{"compound": "β-PbO2", "space_group": "P42/mnm", "expt.": "volume = 13.88 Å³/atom (diffraction)", "method": "vdW-DF2", "average volume per atom [Å³/atom]": 15.9}